Computed values

We ran DFT (LDA) on Co<sub>7</sub>Ge<sub>4</sub> [P-6m2] (+1.5% equibiaxial strain in (0001)) and found that its net magnetic moment is 0.2 μB/atom. When NbZrV<sub>2</sub>Si<sub>4</sub> [Pmm2] (under 12 GPa pressure) is calculated with MACE-MPA-0 (machine-learned potential), the volume is 14 Å³/atom. We ran DFT-PBE on Eu<sub>2</sub>GaAl<sub>3</sub> [R-3m] (-0.75% equibiaxial strain in (0001)) and found that its largest spin moment on one atom is 6.709 μB. When gold diantimonide [Fm-3m] is calculated with revPBE+D3(BJ), the volume is 26 Å³/atom. Experiment gives it a volume of 24.57 Å³/atom (diffraction). We ran PET-OMAD-S (machine-learned potential) on cadmium selenite [Pnma] (+0.8% equibiaxial strain in (010)) and found that its energy relative to the unstrained cell is 0.639 meV/atom and its mean in-plane stress, positive in tension is 0.931 GPa. When trigonal Te [P3121] (+1% biaxial strain in the (0001) plane) is calculated with DFT (r2SCAN), the mean electron effective mass is 0.12 m_e. Experiment gives unstrained Te (P3121) an electron mass of 0.08 m_e (density-of-states). We ran PBE+D3(BJ) on ReSSe [P6<sub>3</sub>mc] and found that its lattice constant a is 3.131 Å, its lattice constant c is 12.58 Å, its density is 9.244 g/cm³ and its mean distance to the nearest neighbour is 2.435 Å. When alpha-quartz BeF2 [P3121] (+2.25% shear strain between [11-20] and [0001]) is calculated with GW (G0W0 from PBEsol), the calculated smallest direct gap is 12.99 eV. When GeBiSbSe4 [I-4m2] (at 4 GPa) is calculated with DFT-PBEsol, the change in volume is -5.957 %. When Cu<sub>2</sub>GaScO<sub>4</sub> [P-3m1] is calculated with SevenNet-0 (machine-learned potential), the shear modulus (Hill average) is 37.61 GPa, the Young's modulus (Hill average) is 103.3 GPa, the elastic constant C11 is 178.6 GPa, the elastic constant C12 is 82.14 GPa, the elastic constant C13 is 97.83 GPa and the elastic constant C33 is 393.4 GPa. When BC<sub>2</sub>N [P222<sub>1</sub>] (-0.8% equibiaxial strain in (010)) is calculated with DFT-PBEsol, the volume is 6 Å³/atom. We ran PBE0@PBE on SnSi3O8 [P2/m] and found that its calculated smallest direct gap is 5.730 eV.